Simulation summary

When hexagonal Sc3Pt2Ga3 (P-62m) is calculated with r²SCAN, the bulk modulus K is 108 GPa.

When hexagonal Ag3ScF6 (P6322) is calculated with r2SCAN+SOC, the bandgap (r2SCAN, SOC included) is 2.00 eV.

When CsPaBr4 (C2/m) is calculated with r2SCAN+rVV10, the mean atomic volume is 37.5 Å³ per atom.

We ran r2SCAN+rVV10 shifted to the HSE06 gap on Tl2Ce2NpS6 (C2/m) and found that its calculated offset of the absorption onset above the band gap is 0.10 eV, its direct absorption edge (α = 10 μm⁻¹) is 2.10 eV and its photovoltaic efficiency limit of a 0.5 μm film from direct optical transitions is 14.4 %.

We ran r²SCAN on tetragonal Y2Ir4CuGe3 (P-4m2) and found that its imaginary part of the interband dielectric function at 0.5 eV is 42, its imaginary part of the interband dielectric function at 0.75 eV is 40, its imaginary part of the interband dielectric function at 1 eV is 31, its imaginary part of the interband dielectric function at 1.25 eV is 20, its imaginary part of the interband dielectric function at 1.5 eV is 26 and its imaginary part of the interband dielectric function at 2 eV is 22.

We ran r²SCAN on C14 Laves phase ThTc2 and found that its ρλ along the worst axis is 27.0 ×10⁻¹⁶ Ω m².

We ran r²SCAN on hexagonal ZrTaB4 (P6/mmm) and found that its G-modulus is 230 GPa, its modulus of elasticity is 541 GPa, its Poisson's ratio σ is 0.18, its density is 9.05 g cm⁻³, its bulk modulus (K) is 277 GPa and its A^U is 0.19.

We ran r2SCAN shifted to the HSE06 gap on orthorhombic K2MgCuH5 (Cmc21) and found that its direct absorption edge (α = 1 μm⁻¹) is 3.82 eV, its calculated offset of the absorption onset above the band gap is 0.35 eV, its direct absorption edge (α = 10 μm⁻¹) is 3.90 eV, its α_dir(589 nm) is 0.00 per μm and its photovoltaic efficiency limit of a 0.5 μm film from direct optical transitions is 0.2 %.

We ran r²SCAN on orthorhombic Na3Ba7Pt2 (Cmmm) and found that its ρλ along the worst axis is 51.3 ×10⁻¹⁶ Ω m².

We ran r²SCAN on tetragonal SrRhGa6 (P4/mmm) and found that its bulk modulus K is 78 GPa.

When hexagonal Y2NiSb2 (P63/mmc) is calculated with r²SCAN, the reflectance dip wavelength is 740 nm and the reflectance at the local minimum of the reflection spectrum is 37 %.

We ran r²SCAN on monoclinic TiTa5Nb4 (C2/m) and found that its imaginary part of the interband dielectric function at 0.5 eV is 105, its imaginary part of the interband dielectric function at 0.75 eV is 30, its imaginary part of the interband dielectric function at 1 eV is 17, its imaginary part of the interband dielectric function at 1.25 eV is 14, its imaginary part of the interband dielectric function at 1.5 eV is 11 and its imaginary part of the interband dielectric function at 2 eV is 9.5.

When triclinic potassium manganese phosphate (P-1) is calculated with r2SCAN+U, the bulk modulus K is 33 GPa.

We ran r2SCAN+rVV10 on monoclinic MnFeTe4 (P2/m) and found that its size of the spin moment per manganese atom with spin-orbit interaction included is 3.66 Bohr magnetons, its size of the spin moment per iron atom with spin-orbit interaction included is 2.58 Bohr magnetons, its size of the spin moment per tellurium atom with spin-orbit interaction included is 0.14 Bohr magnetons and its net spin moment μ_S from a spin-orbit calculation is 5.50 μB per formula unit.

We ran r2SCAN+U+rVV10 on TiCl3 (C2/m) and found that its single-crystal elastic constant C11 is 51.9 GPa, its single-crystal elastic constant C12 is 16.4 GPa, its single-crystal elastic constant C13 is 2.1 GPa, its single-crystal elastic constant C22 is 46.9 GPa, its single-crystal elastic constant C23 is 4.2 GPa and its single-crystal elastic constant C33 is 24.6 GPa.

When rhombohedral CoNi2Cu (R-3m) is calculated with r²SCAN, the reflectivity at 450 nm is 63 %, the reflectivity at 550 nm is 64 %, the reflectivity at 633 nm is 68 % and the reflectivity at 650 nm is 69 %.

We ran r²SCAN on monoclinic Ca2Ir2ZnSn3 (Cm) (remark: metallic, and in good metals electrons carry most of the heat) and found that its K/G is 2.00, its compressional wave velocity is 3.85 km s⁻¹, its transverse speed of sound is 2.11 km s⁻¹, its average elastic wave velocity v_m is 2.35 km s⁻¹, its Debye characteristic temperature is 252 K and its minimum lattice thermal conductivity is 0.58 W m-1 K-1.

When Mg2GaGe (P21/m) is calculated with r²SCAN, the average net Bader charge per Mg atom is 1.57 e, the average net Bader charge per Ga atom is -1.30 e and the average net Bader charge per Ge atom is -1.83 e.

When hexagonal SrCu2In3 (P6/mmm) is calculated with r²SCAN, the closest Cu–In contact distance is 2.74 angstrom and the closest Sr–Cu contact distance is 3.45 angstrom.

When tetragonal calcium hafnate (P4/mbm) is calculated with r²SCAN, the electron effective mass is 0.56 m_0.

We ran HSE06 on Na2YCl5 (Cmcm) and found that its calculated electronic band gap is 5.95 eV.

When C2O2N2Br2 (P212121) is measured, the volume is 18.27 Å³/atom (90 K, diffraction). We ran r2SCAN+rVV10 on C2O2N2Br2 (P212121) and found that its mean atomic volume is 17.9 Å³ per atom.

When the 193Ir Mössbauer parameters of trigonal Ba3CaIr2O9 (P-3m1) is calculated with r²SCAN, the Ir isomer shift relative to Ir metal is -0.18 mm/s.

We ran r²SCAN on monoclinic Fe2P3S (Pm) and found that its 3d orbital population per Fe atom (occupied states) is 7.0, its occupied Fe 3d band centre relative to E_F is -2.07 eV, its 3p orbital population per P atom (occupied states) is 3.4, its occupied P 3p band centre relative to E_F is -4.12 eV, its 3p orbital population per S atom (occupied states) is 4.3 and its occupied S 3p band centre relative to E_F is -5.09 eV.

When orthorhombic La3ScSn2 (Immm) is calculated with r²SCAN, the average Bader volume per La atom is 28.4 Å³, the average Bader volume per Sc atom is 19.4 Å³ and the average Bader volume per Sn atom is 44.6 Å³.

We ran r²SCAN on the 193Ir Mössbauer parameters of monoclinic Ca2Ir2Sn3 (C2/m) and found that its Ir isomer shift relative to Ir metal is -0.27 mm/s.

When La2Zn4Ga3Al (P-4m2) is calculated with r²SCAN, the unscreened free-electron (Drude) plasma energy is 4.76 eV, the lowest of the three principal unscreened plasma energies is 4.02 eV, the lowest-energy plasmon is 13.43 eV, the absorptance averaged over the solar spectrum in the opaque limit is 41 %, the luminous transmittance T_lum for a 10 nm thin film is 19 % and the width of the hyperbolic frequency range is 0.00 eV.

We ran r2SCAN+rVV10 shifted to the HSE06 gap on tetragonal C16H24AgKN4O12 (I4/m) and found that its direct absorption edge (α = 1 μm⁻¹) is 3.41 eV, its calculated offset of the absorption onset above the band gap is 0.00 eV, its direct absorption edge (α = 10 μm⁻¹) is 3.92 eV, its α_dir(589 nm) is 0.00 per μm and its photovoltaic efficiency limit of a 0.5 μm film from direct optical transitions is 1.3 %.

We ran r2SCAN+rVV10 on C8H6N4O2 (P21/c) and found that its closest H–O contact distance is 1.01 angstrom, its closest C–H contact distance is 1.08 angstrom, its closest C–O contact distance is 1.22 angstrom, its shortest N–N bond length is 1.28 angstrom, its closest C–N contact distance is 1.32 angstrom and its shortest C–C bond length is 1.39 angstrom.

When LaIrIn2 (Cmcm) is calculated with r²SCAN, the DOS at the Fermi level is 0.46 per eV per atom.

We ran r²SCAN on cubic Rb4AgCd3F12 (Im-3m) and found that its E_above_hull is 19 meV per atom, its E_coh is 3.51 eV/atom and its density is 4.91 g cm⁻³.

We ran r²SCAN on rhombohedral CeAg2TeO6 (R-3) and found that its EFG tensor eigenvalue V_zz for O is 10.2 ×10²¹ V/m², its η of the EFG at O is 0.32, its magnitude of e²qQ/h at the O site is 6.32 MHz and its highest-frequency O NQR line is 1.86 MHz.